FeCr2Te4 (C2/m): theory against experiment

### Debye temperature
| source | value | notes |
|---|---|---|
| r²SCAN | 238 K | calculated |
| experiment | 199 K | single crystal, calorimetric, T^3 term of the heat capacity |